formula & symmetry & case & functional & result & lab value \\
\hline
alpha-Sn & Fd-3m & - & GGA-PBE & Poisson's ratio from the Hill-averaged bulk and shear moduli 0.259; estimated Vickers hardness (empirical correlation) 3.186 GPa; polycrystalline longitudinal elastic wave velocity vl 3.465 km/s; shear sound speed (polycrystalline) 1.977 km/s; θD from the mean sound velocity 197.2 K & Debye temperature 210 K (gray, calorimetric, low-temperature limit); Sn (I41/amd): Poisson's ratio 0.36, Vickers hardness 5 kgf/mm² (typical value), transverse speed of sound 1.61 km/s; Sn (phase not stated): longitudinal speed of sound 3.32 km/s (bulk (plate) velocity) \\
cadmium sulphide & F-43m, #216 & fixed CdSe cell & PBE+D3(BJ) & Poisson's ratio from the Hill-averaged bulk and shear moduli 0.252; polycrystalline longitudinal elastic wave velocity vl 3.614 km/s; shear sound speed (polycrystalline) 2.080 km/s; θD from the mean sound velocity 224.8 K & unstrained CdS (P63mc): longitudinal speed of sound 4.5 km/s (single crystal, 300 K, piezoelectrically active mode), Debye temperature 219 K; unstrained CdS (hexagonal, P63mc): Poisson's ratio 0.38 (polycrystal, 293 K); unstrained CdS (hexagonal, class 6mm, P63mc): transverse speed of sound 1800 m/s, or 1.8 km/s (piezoelectrically stiffened shear mode v4D) \\